First-principles data

tetragonal PbZn₄Se₅ (I4/mmm), under 3 GPa; PBE; atomic volume: 20.8 Å³/atom
B2 ThAs; r2SCAN+D3(BJ)-ATM; atomic volume: 24.0 Å³/atom; vs expt.: ThAs (Fm-3m): volume 26.62 Å³/atom (diffraction)
hexagonal NiAg₉ (P6̄m2); r2SCAN; atomic volume: 16.7 Å³/atom
hexagonal LuLaRu₆Si₄ (P6/mmm), under 3 GPa; PET-OMat-S (machine-learned potential); atomic volume: 16.1 Å³/atom
Au3CuSn4 (C2/m); PBE; atomic volume: 22.7 Å³/atom
triclinic Mg₄SnGeSi₂N₈ (P1), uniaxial strain ∥ [100]: +2.25%; PBE; atomic volume: 12.1 Å³/atom
rhombohedral NaLiNb₂O₆ (R3); MACE-MPA-0+D3(BJ) (machine-learned potential); atomic volume: 12.1 Å³/atom
marcasite-type OsP₂; PBEsol; atomic volume: 14.6 Å³/atom; vs expt.: volume 14.45 Å³/atom (120 K, diffraction)
triclinic Ge₂BiSbTe₅ (P1), P1 ordering, 56% unlike pairs; PET-OMat-S (machine-learned potential); atomic volume: 33.6 Å³/atom
rhombohedral ZrTi₃N₄ (R3̄m), ε_biax = +3% in the (0001) plane; PET-OMat-S (machine-learned potential); atomic volume: 10.6 Å³/atom
tetragonal KAg₂AsO₄ (I4̄2m); PBEsol; atomic volume: 15.0 Å³/atom; vs expt.: volume 15.42 Å³/atom (293 K, diffraction)
rhombohedral GaAlNAs (R3m), ε_biax = -0.75% in the (0001) plane; PBEsol; atomic volume: 16.3 Å³/atom
orthorhombic W₃Ag (Cmmm), under 4.5 GPa; EAM (force field); atomic volume: 16.3 Å³/atom
rhombohedral Li₂TaAsO₆ (R3); PBE; atomic volume: 9.8 Å³/atom
cubic Mo₂Rh (Fm3̄m), under 3 GPa; LDA; atomic volume: 16.8 Å³/atom
tetragonal Ti₄CN (I4̄m2), ε_biax = +1% in the (001) plane; rSCAN; atomic volume: 13.1 Å³/atom
rhombohedral Nb₂Co₃Ag (R3̄m); PBE; atomic volume: 14.3 Å³/atom
tetragonal BaCaTi₂O₆ (I4̄2m); r2SCAN; atomic volume: 12.0 Å³/atom
Li2AgAlN2 (Pmn21), at 12 GPa; PBE; atomic volume: 9.7 Å³/atom
monoclinic GaAlP₂ (Cm), Cm ordering, 56% unlike pairs; MACE-MPA-0+D3(BJ) (machine-learned potential); atomic volume: 20.3 Å³/atom
cubic Mg₄VN₄ (P4̄3m), ε_biax = -2.4% in the (001) plane; MACE-MPA-0 (machine-learned potential); atomic volume: 11.9 Å³/atom
cubic ScPb2TaO6 (Fm-3m); r2SCAN; atomic volume: 13.4 Å³/atom
tetragonal HfZrSe₄ (I4̄m2); PBEsol; atomic volume: 25.3 Å³/atom
CrSBr (Pmmn), -1.6% uniaxial strain along [001]; LDA; atomic volume: 20.6 Å³/atom
rutile SnO₂ (P4₂/mnm), ε_biax = -2% in the (110) plane; rigid-ion Morse (force field); atomic volume: 11.6 Å³/atom; vs expt.: unstrained SnO2 (P42/mnm): volume 11.91 Å³/atom (diffraction)
cubic CeMg (Pm3̄m), uniaxial strain ∥ [001]: +1.6%; PET-OMat-S (machine-learned potential); atomic volume: 28.1 Å³/atom; vs expt.: unstrained CeMg (Pm-3m): volume 29.61 Å³/atom (diffraction)
orthorhombic Ru₁₁Pt (Pmm2), uniaxial strain ∥ [100]: +1.5%; r2SCAN; atomic volume: 13.7 Å³/atom
rhombohedral Zr₃N₂ (R3̄c); PET-OMat-S (machine-learned potential); atomic volume: 14.5 Å³/atom
tetragonal AgInFe₂Te₄ (I4̄2m), ε_biax = -1.5% in the (001) plane; PBEsol; atomic volume: 28.6 Å³/atom
tetragonal NaAlH₄, ε_biax = -3% in the (001) plane; PBE+D3; atomic volume: 10.7 Å³/atom; vs expt.: unstrained NaAlH4 (I41/a): volume 11.92 Å³/atom (diffraction)
hexagonal HfB₂, uniaxial strain ∥ [0001]: -0.8%; r2SCAN; atomic volume: 9.8 Å³/atom; vs expt.: unstrained HfB2 (P6/mmm): volume 9.90 Å³/atom (diffraction)
trigonal MgZn₂Se₃ (P3m1); MACE-MPA-0+D3(BJ) (machine-learned potential); atomic volume: 24.0 Å³/atom